First-principles data

r2SCAN run on Sc7GeS5 (No. 63) finished: theoretical E_gap = 0.00 eV
r2SCAN+rVV10 run on Cs2Pb2O3 (I213), (100) surface finished: surface energy γ = 0.45 J/m^2
r2SCAN with spin-orbit coupling run on chalcopyrite MgSiAs2 finished: spin splitting at the bottom of the conduction band with the r2SCAN meta-GGA = 0.000 meV, linear spin-splitting coefficient at the conduction band minimum (r2SCAN) = 0.01 eV Å, r2SCAN Rashba fraction of the CBM spin texture = 0.00 %, valence-band-edge valley splitting calculated with r²SCAN = 0.000 meV
r2SCAN run on double perovskite Ba2MgMoO6 finished: mean atomic volume = 13.3 Å³/atom
AMSET (on r2SCAN's bands) run on BiAsTeSe2 (No. 160) finished: electron mobility μn in the solar cell = 192.5 cm² V⁻¹ s⁻¹, μp in the cell = 17.4 cm² V⁻¹ s⁻¹
optB86b-vdW run on HfCd (No. 129) finished: mean atomic volume = 21.0 Å³/atom
AFQMC on the volume (with the RPA's size correction and r2SCAN's curve) run on AcAlO3 (No. 221) finished: B0 (AFQMC) = 206 GPa, AFQMC equilibrium volume = 11.53 Å³/atom
the RPA on formation and cohesion (on r2SCAN's orbitals) run on CdAsP (I212121) finished: RPA atomization energy per atom = 2.49 eV atom⁻¹
r2SCAN run on ZrAuIn (No. 216), temperature: 300 finished: lattice thermal conductivity along [001] at 300 K obtained by solving the BTE with r2SCAN force constants = 12.75 W/m·K
r2SCAN run on ThRuSi3 (I4mm), (213) surface finished: surface energy γ = 1.65 J/m^2
HSE06 run on InNbO4 (P2/c) finished: theoretical E_gap = 4.86 eV
r2SCAN+rVV10 run on BiMo2O7(O3) (No. 11) (remark: the magnetic order is undecided) finished: net magnetization = 0.08 μ_B/atom
r2SCAN run on Ba2PtB10 (Pbam) finished: density = 6.28 g/cm3, energy above the convex hull of competing phases = 108 meV atom⁻¹, cohesive energy (E_coh) = 5.92 eV atom⁻¹
r2SCAN run on NaTlO2 (R-3m) finished: net magnetization = 0.00 μ_B/atom
r2SCAN+rVV10 run on In2S3 (No. 44) finished: mean atomic volume = 25.9 Å³/atom; vs measured: In2S3 (R-3c): volume = 21.83 Å³/atom (diffraction)
HSE06 run on chalcopyrite-type CuPN2 finished: theoretical smallest direct band-gap energy Eg,dir = 3.66 eV
HSE06, with r2SCAN's spin-orbit correction run on GeSi3 (P-4m2) finished: theoretical absorber band gap in the cell = 0.88 eV
G0W0@r2SCAN run on β-KSiH3 finished: theoretical electronic energy gap Eg in the G0W0 approximation = 4.37 eV, upper valence bandwidth (G₀W₀) = 1.80 eV, QP bandgap minus upper VB width (one-shot GW) = 2.57 eV, depth of the outermost core band below the VBM (G0W0) = 15.52 eV, separation between the top of the outermost core band and the bottom of the band just above it = 6.24 eV, theoretical band gap minus the separation between the valence band top and the outermost core band (G0W0) = -11.15 eV
r2SCAN run on C40 TaSi2 (P6422), (11-20) surface finished: surface energy γ = 2.28 J/m^2
r2SCAN+rVV10 run on V3Te4Se2 (No. 12) finished: theoretical E_gap = 0.00 eV
r2SCAN run on Ca5Al2(112) (No. 72) finished: work function = 3.02 eV
rev-vdW-DF2 run on PtSe (No. 166) finished: density = 11.46 g/cm3, Fermi-level density of states = 0.562 per eV per atom
r2SCAN run on HfMn (No. 227) finished: density = 11.06 g/cm3, energy above the convex hull of competing phases = 12 meV atom⁻¹, cohesive energy (E_coh) = 4.96 eV atom⁻¹, Fermi-level density of states = 0.71 per eV per atom
r2SCAN run on popovite (Cu5O2(AsO4)2) finished: mean atomic volume = 11.5 Å³/atom
r2SCAN run on Co2MnSn(110) (No. 225) finished: work function = 4.48 eV
r2SCAN run on NaYBeF6 (P21/m) finished: density = 3.53 g/cm3, energy above the convex hull of competing phases = 34 meV atom⁻¹, cohesive energy (E_coh) = 5.40 eV atom⁻¹
r2SCAN+rVV10 run on GaAlSb2 (No. 122) finished: net magnetization = 0.00 μ_B/atom
the RPA on the volume (on r2SCAN's orbitals) run on Ni (Fm-3m) finished: volume in the random-phase approximation = 10.93 Å³/atom; vs measured: volume = 10.94 Å³/atom (diffraction)
r2SCAN+U run on ZnCrF5 (C2/c) finished: density = 4.15 g/cm3, energy above the convex hull of competing phases = 48 meV atom⁻¹
r2SCAN run on K2P (No. 166) finished: elastic shear modulus = 11 GPa, modulus of elasticity in tension = 28 GPa
r2SCAN run on Mn2Rh3Al (No. 65) finished: net magnetization = 0.00 μ_B/atom
a photovoltaic cell's simulation (drift-diffusion, with HSE06's gap and AMSET on r2SCAN's bands) run on Cd2ZnS3 (Imm2) finished: power conversion efficiency under lamp illumination = 7.6 %, FF under lamp light = 83 %, short-circuit photocurrent normalised to incident optical power from the lamp = 67 mA/W, open-circuit voltage under lamp illumination = 1.36 V